SCAN+rVV10 gives AgScInAl (Pmmm, no. 47) (+1.5% uniaxial strain along [010], other dimensions held) a N(E) within ~0.2 eV of EF of 0.492 states/eV per atom, an average Fermi velocity of 6.565 10⁵ m/s, an E_strain of 1.453 meV/atom and an applied uniaxial stress (σ > 0 for tension) of 2.247 GPa.
v2-sregTM predicts that Fe4Pt3Pd (Pmmm, no. 47) has a N(E) within ~0.2 eV of EF of 0.665 states/eV per atom, a spin polarisation in the vicinity of the Fermi level of -47.56 % and a maximum local spin moment of 3.045 Bohr magnetons.
MS2 predicts that ZrTi2C3 (Immm, no. 71) (+3.6% shear strain between [100] and [001]) has a N(E) within ~0.2 eV of EF of 0.138 states/eV per atom.
DFT-LDA predicts that Ti4PtGa (I422, no. 97) has a N(E) within ~0.2 eV of EF of 1.366 states/eV per atom.
DFT (PBEsol) gives TaN (P63/mmc, no. 194) (on the lattice of HfN) a N(E) within ~0.2 eV of EF of 0.263 states/eV per atom.
hybrid DFT (HSE06) gives LaMnGe (P4/nmm) (+2% uniaxial strain along [001], other dimensions held) a N(E) within ~0.2 eV of EF of 0.381 states/eV per atom, a spin polarisation in the vicinity of the Fermi level of -59.71 % and a maximum local spin moment of 3.996 Bohr magnetons. Experiment gives unstrained LaMnGe (P4/nmm) an ordered moment of 2.41 μB (for Mn, 280 K, neutron powder diffraction).
hybrid DFT (HSE06) gives Ru2Rh3Ag3 (Pmm2, no. 25) a N(E) within ~0.2 eV of EF of 0.273 states/eV per atom, a spin polarisation in the vicinity of the Fermi level of -17.29 % and a maximum local spin moment of 2.372 Bohr magnetons.
DFT (r2SCAN) predicts that TiNi2B4 (Immm, no. 71) (remark: doubtful) has a N(E) within ~0.2 eV of EF of 0.350 states/eV per atom.